Computed values

orthorhombic Zn2TaN3 [Cmc21, no. 36] by HSE06 => computed band gap 3.49 eV [experiment: Zn2TaN3 (alloy, P63mc): band gap 2.4 eV (film, UV-Vis absorption)]
hexagonal Sc3TaN4 [P63/mmc, no. 194], (10-10) surface plane by r2SCAN => E_vac − E_F 2.92 eV
MgAl2O4 spinel, (100) surface plane by r2SCAN (remark: may be polar) => surface energy σ 2.47 J m-2 [experiment: MgAl2O4 (spinel, Fd-3m): mean surface energy 1.8 J/m² (surface enthalpy, derived indirectly, oxide melt solution calorimetry)]
monoclinic Zn2Al2S5 [C2, no. 5], (30-1) surface plane by r2SCAN => surface energy σ 0.62 J m-2
trigonal NaAlP2S6 [P-31c, no. 163] by r2SCAN => density 2.31 g cm⁻³, decomposition energy (negative if stable) 29 meV per atom, cohesive energy per atom 3.66 eV/atom
orthorhombic MoO3 [Pbcn, no. 60] by HSE06 => electronic dielectric constant 4.62, lowest zone-center optical phonon frequency 26 1/cm, highest phonon frequency at Γ with the non-analytical term correction 1080 1/cm [experiment: MoO3 (Pnma): electronic permittivity 5 (300 K, average over directions)]
sulvanite-type Cu3VTe4 by r²SCAN+rVV10 => max. principal κ_L (300 K, BTE, r2SCAN) 6.79 W m-1 K-1
Ba2HgI6 [P21/c] by r²SCAN+rVV10 => bulk elastic modulus 21 GPa
monoclinic InB3O6 [C2, no. 5] by r2SCAN => density 3.37 g cm⁻³, decomposition energy (negative if stable) 43 meV per atom, cohesive energy per atom 6.17 eV/atom
orthorhombic La2Rh4Zn3 [Cmce, no. 64] by r2SCAN => r2SCAN London penetration depth λ_L in the clean limit, including any SOC correction 99 nm, clean-limit coherence length (r2SCAN, with any SOC correction) 1291 nm, λ⟨ω²⟩ (r2SCAN, with any SOC correction) 64 meV², ω_ln 10.5 meV
tetragonal Ag2TeI4 [I4/m, no. 87], (001) surface plane by r²SCAN+rVV10 (remark: perhaps lowered by a distortion) => surface energy σ 0.28 J m-2
orthorhombic Hf3PdC [Cmcm, no. 63], (011) surface plane by r2SCAN => surface energy σ 1.98 J m-2
orthorhombic CsNO3 [Pmmn, no. 59], (100) surface plane by r²SCAN+rVV10 => surface energy σ 0.21 J m-2
CaSc4Au5 [P4/mmm], (110) surface by r2SCAN => surface energy σ 1.10 J m-2
monoclinic BaCuSiTe3 [Pc, no. 7] by HSE06 => computed band gap 2.40 eV [experiment: BaCuSiTe3 (monoclinic): band gap 1.65 eV]
RbOs2O6 β-pyrochlore, wavelength: 633, thickness: 10 by PBEsol => CIELAB a* 71, color coordinate b* -7, C* value in CIELAB colour space 71, α_sol (flat surface) 38 %, T_vis (daylight, 10 nm thick film) 86 %, photon-energy span of the hyperbolic band 0.00 eV